Simulation summary

We ran PET-OMat-S+D3(BJ) (machine-learned potential) on cubic LiInC in F-43m, cubic and found that its volume per atom is 12.8 Å³/atom.
We ran r2SCAN meta-GGA on CsAgTe in P4/nmm and found that its volume per atom is 36.0 Å³/atom.
When monoclinic Sb2S5 in C2/c, monoclinic is calculated with DFT-LDA, the volume per atom is 22.6 Å³/atom.
When tetragonal Ag8Al in I4/mmm, tetragonal (-3% (110) biaxial strain) is calculated with DFT (PBEsol), the volume per atom is 16.2 Å³/atom.
We ran AM05 on tetragonal MnAgZnIn in P4mm, tetragonal (uniaxial [110] strain of -0.75%) and found that its volume per atom is 15.9 Å³/atom.
In experiments on NiSi2 (Fm-3m), the volume is 13.17 Å³/atom (diffraction). We ran r²SCAN+rVV10 on orthorhombic NiSi2 in Pnnm, orthorhombic and found that its volume per atom is 13.4 Å³/atom.
We ran HSEsol on tetragonal LuNi2Si2 in I4/mmm, tetragonal and found that its volume per atom is 14.0 Å³/atom.
When cubic WSe3 in Pm-3m, cubic (+0.8% (001) biaxial strain) is calculated with vdW-DF-cx, the volume per atom is 29.9 Å³/atom.
When TlHfS2Cl in P21/m (+3% uniaxial strain along [010]) is calculated with PET-OMAD-S (machine-learned potential), the volume per atom is 25.8 Å³/atom.
We ran DFT (PBEsol) on hexagonal Mg2RuSn in P63/mmc, hexagonal and found that its volume per atom is 19.1 Å³/atom.
When tetragonal ordered Hf0.5Zr0.5PdCuAl in P-4m2, tetragonal is calculated with r²SCAN+SOC, the volume per atom is 15.7 Å³/atom.
We ran PET-OMAD-S+D3(BJ) (machine-learned potential) on LiNbO3-type ZnTiO3 and found that its volume per atom is 10.0 Å³/atom.
We ran PET-OMat-S+D3(BJ) (machine-learned potential) on orthorhombic ZrPbS3Se in Cmc21, orthorhombic and found that its volume per atom is 23.8 Å³/atom.
When Al4BAs5 in R3m is calculated with r2SCAN meta-GGA, the volume per atom is 21.1 Å³/atom.
When tetragonal EuAs2O4I in P4/mmm, tetragonal is calculated with r2SCAN meta-GGA, the volume per atom is 16.2 Å³/atom.
When LaHg3Al in I4mm (+1% biaxial strain in the (001) plane) is calculated with SevenNet-l3i5 (machine-learned potential), the volume per atom is 25.2 Å³/atom.
Measurements on unstrained Ag (P63/mmc) find a volume of 17.81 Å³/atom (diffraction). When hcp Ag (-1% (11-20) biaxial strain) is calculated with r2SCAN meta-GGA, the volume per atom is 17.2 Å³/atom.
We ran PBEsol+D3(BJ)-ATM on AlInO2 in I4mm and found that its volume per atom is 14.8 Å³/atom.
When tetragonal MgNbNi2 in P4/mmm, tetragonal is calculated with HSE06 hybrid DFT, the volume per atom is 13.7 Å³/atom.
When Ge3Pb6C in R3m is calculated with r²SCAN+SOC, the volume per atom is 31.1 Å³/atom.
When monoclinic KRbTiF4Cl2 in Cm, monoclinic is calculated with optB86b-vdW (remark: doubtful: it relaxed to a cell whose proportions differ from the given one's by over 8%), the volume per atom is 19.7 Å³/atom.
When tetragonal CuInSb in P4/nmm, tetragonal is calculated with DFT (PBEsol), the volume per atom is 21.7 Å³/atom.
We ran DFT (PBEsol) on orthorhombic ScMo2B4 in Immm, orthorhombic and found that its volume per atom is 9.8 Å³/atom.
We ran r²SCAN+SOC on cubic Ta3Ru in Fm-3m, cubic and found that its volume per atom is 16.6 Å³/atom.
We ran rigid-ion Morse (force field) on orthorhombic ZnGeO3 in Amm2, orthorhombic and found that its volume per atom is 14.0 Å³/atom.
When orthorhombic RbMg3ZnPAs2 in Pmm2, orthorhombic is calculated with PET-OMAD-S (machine-learned potential), the volume per atom is 23.7 Å³/atom.
We ran HSE06 hybrid DFT on orthorhombic Ta2WB4 in Immm, orthorhombic and found that its volume per atom is 10.1 Å³/atom.
When TaNbMn in Imma is calculated with DFT (PBEsol), the volume per atom is 15.5 Å³/atom.
We ran HSE06 hybrid DFT on cubic La6Sn2ON in Fm-3m, cubic and found that its volume per atom is 26.1 Å³/atom.
When tetragonal NbVSi in P4/nmm, tetragonal is calculated with DFT (PBEsol), the volume per atom is 14.4 Å³/atom.
We ran r²SCAN+SOC on trigonal In4NAs3 in P3m1, trigonal and found that its volume per atom is 25.0 Å³/atom.
We ran MS0 on SrMn2Sb2 in P-3m1 (remark: not the ground state; doubtful: it relaxed to a cell whose proportions differ from the given one's by over 8%) and found that its volume per atom is 28.8 Å³/atom.